Simulation summary

compound & symmetry & case & theory & average volume per atom [A^3/atom] & measured \\
\hline
Pd3Si4 & C2/m & - & r²SCAN & 15.8 & - \\
AuAl & Cmmm & - & PBEsol & 16.6 & - \\
SnSi$_2$ & P6$_4$22, no. 181 & - & PBEsol & 20.3 & - \\
Rh$_3$AgCu$_2$Al$_2$ & Pmmm, no. 47 & +0.8% [010] uniaxial strain & HSE06 & 13.5 & - \\
HfMoN$_2$ & P-6m2, no. 187 & at a pressure of 8 GPa & PET-OMat-S (machine-learned potential) & 10.8 & - \\
Ba$_2$SrZr$_2$TiO$_9$ & P-3m1, no. 164 & - & PBEsol & 13.7 & - \\
LuAgMo$_2$O$_8$ & P-3m1, no. 164 & at a pressure of 10 GPa & HSE06 & 14.6 & - \\
β-indium monoselenide & - & at a pressure of 2 GPa & HSE06+D3 & 28.1 & - \\
TaWZrS$_6$ & Cm, no. 8 & - & r²SCAN+D3(BJ) & 19.8 & - \\
Ni$_3$Sb & P6$_3$/mmc, no. 194 & - & r²SCAN+rVV10 & 12.4 & Ni3Sb (Pmmn): volume 13.02 Å³/atom (diffraction) \\
C$_{16}$H$_6$N$_4$O$_4$ & P2$_1$, no. 4 & - & rVV10 & 10.6 & volume 10.83 Å³/atom (100 K, diffraction) \\
NbRuFeIn & F-43m, no. 216 & (001) in-plane biaxial strain of -1.5% & HSE06 & 14.8 & - \\